{"compound": "GaAlSb2", "space_group": "P3m1", "method": "DFT (LDA)", "mean atomic volume [Å^3/atom]": 28}
{"compound": "AuCuInGaTe4", "space_group": "I-4", "method": "r2SCAN+rVV10+SOC", "remark": "doubtful: the gap is so narrow that the bands may be crossed or inverted", "theoretical band gap Eg [eV]": 0.0}
{"compound": "IrWO5", "space_group": "Amm2", "method": "DFT (r2SCAN)", "ΔEf [eV/atom]": -1.5}
{"compound": "In6PAs5", "space_group": "P-4m2", "method": "PET-MAD-S 1.6 (machine-learned potential)", "Hill-averaged shear modulus GH [GPa]": 24.58, "Young's modulus E in the Hill approximation [GPa]": 64.46, "elastic modulus C11 [GPa]": 95.63, "elastic modulus C12 [GPa]": 28.12, "elastic modulus C13 [GPa]": 46.78, "elastic modulus C33 [GPa]": 77.89}
{"compound": "Ca2Mg2Au4AlGa", "space_group": "C222", "system": "-1.5% biaxial strain in the (010) plane", "method": "DFT (r2SCAN)", "mean atomic volume [Å^3/atom]": 21}
{"compound": "Cu3Au-type TiIr3", "method": "HSE12s", "theoretical band gap Eg [eV]": 0.0}
{"compound": "trirutile-type MgTa2O6", "system": "biaxially strained by +3% in the (001) plane", "method": "DFT-PBEsol", "mean atomic volume [Å^3/atom]": 12, "expt.": "unstrained MgTa2O6 (P42/mnm): volume 11.38 Å³/atom (diffraction)"}
{"compound": "InGa3N3As", "space_group": "Cm", "system": "biaxially strained by +2% in the (010) plane", "method": "DFT (r2SCAN)", "density of electronic states g(E) within roughly 0.2 eV on either side of the Fermi level [states/eV per atom]": 0.068, "strain energy Es [meV per atom]": 9.579, "mean in-plane normal stress in the tension-positive convention [GPa]": 4.995}
{"compound": "RbLiTe", "space_group": "P-6m2", "method": "LMBJ", "theoretical band gap Eg [eV]": 3.7}
{"compound": "Mg2Ge3S3Se2", "space_group": "R-3m", "method": "PET-MAD-S 1.6 (machine-learned potential)", "ΔEf [eV/atom]": -0.7}
{"compound": "WRuCu2", "space_group": "Amm2", "method": "DFT (r2SCAN)", "volumetric mass density [g cm⁻³]": 12.99, "average nearest-neighbor distance [Å]": 2.541, "unit-cell edge length a [Å]": 4.284, "b-axis length [Å]": 5.444, "lattice parameter c [Å]": 9.034, "avg. NN distance at the Cu site (12 neighbors) [Å]": 2.651}
{"compound": "PdBr4", "space_group": "I41md", "method": "hybrid DFT (HSE06)", "remark": "doubtful: it relaxed to a cell whose proportions differ from the given one's by over 8%", "theoretical band gap Eg [eV]": 0.2}
{"compound": "BaSrAg2Se3", "space_group": "Cm", "method": "hybrid DFT (HSE06)", "ΔEf [eV/atom]": -1.3}
{"compound": "MnSiO3", "space_group": "Pmma", "method": "hybrid DFT (HSE06)", "remark": "not the ground state", "magnetization M [μ_B/atom]": 1.0}
{"compound": "Hf2N2Se", "space_group": "P63/mmc", "method": "r2SCAN+D3(BJ)", "remark": "without LO-TO splitting", "ω_max(Γ) [cm-1]": 649}
{"compound": "ScTiCu", "space_group": "P4/nmm", "method": "DFT-PBEsol", "room-temperature resistivity [μΩ·cm]": 52}
{"compound": "SrAu2Ga", "space_group": "R-3m", "method": "PET-OMAD-S (machine-learned potential)", "ΔEf [eV/atom]": -0.6}
{"compound": "Sc2GeTe4", "space_group": "C2/m", "method": "hybrid DFT (HSE06)", "theoretical band gap Eg [eV]": 0.7}
{"compound": "Cd3Se2Te", "space_group": "Imm2", "method": "DFT-PBEsol", "theoretical Eg (direct) [eV]": 0.384}
{"compound": "GaAlPSb", "space_group": "Pmm2", "system": "+1% biaxial strain in the (010) plane", "method": "PBEsol+D3(BJ)", "remark": "doubtful: the gap is so narrow that the bands may be crossed or inverted", "theoretical Eg (direct) [eV]": 0.253}
{"compound": "Zn2SnGePAs3", "space_group": "P1", "method": "r2SCANh", "mean atomic volume [Å^3/atom]": 23}
{"compound": "ZnAl2SnN4", "space_group": "I-4", "method": "r2SCAN+D3(BJ)", "mean atomic volume [Å^3/atom]": 12}
{"compound": "BaPdS2O6", "space_group": "C2/c", "method": "DFT-PBEsol", "ΔEf [eV/atom]": -1.6}
{"compound": "Cd3SbBr2Cl", "space_group": "Pm", "method": "hybrid DFT (HSE06)", "mean atomic volume [Å^3/atom]": 39}
{"compound": "AgGaTeS", "space_group": "I212121", "method": "evGW0@r2SCAN", "theoretical band gap Eg [eV]": 1.6}
{"compound": "TiRuSi", "space_group": "I4mm", "method": "optB88-vdW", "ΔEf [eV/atom]": -0.6}
{"compound": "V2Sn", "space_group": "I4/mmm", "system": "biaxially strained by -2% in the (100) plane", "method": "GAM", "lowest q = 0 optical phonon frequency ν_opt (minus sign if imaginary) [cm-1]": 204.3}
{"compound": "NbPd2", "space_group": "Immm", "system": "biaxially strained by -3% in the (100) plane", "method": "OFR2", "density of electronic states g(E) within roughly 0.2 eV on either side of the Fermi level [states/eV per atom]": 0.599, "average electron speed at the Fermi level [10⁵ m/s]": 4.982, "strain energy Es [meV per atom]": 30.44, "mean in-plane normal stress in the tension-positive convention [GPa]": -9.957}
{"compound": "hexagonal-diamond Ge", "space_group": "P63/mmc", "system": "+1.5% uniaxial strain along [1-100]", "method": "DFT-PBEsol", "theoretical band gap Eg [eV]": 0.0}
{"compound": "Hf3ZrCN2", "space_group": "I4mm", "method": "optB88-vdW", "remark": "doubtful: it includes the strain energy of another functional's geometry", "ΔEf [eV/atom]": -1.6}
{"compound": "Au3VSe4", "space_group": "P-43m", "method": "TASK", "directional harmonic mean hole mass ⟨1/mh*⟩⁻¹ [m0]": 0.428}
{"compound": "ScAlO3", "space_group": "P21/m", "method": "hybrid DFT (HSE06)", "theoretical band gap Eg [eV]": 6.7}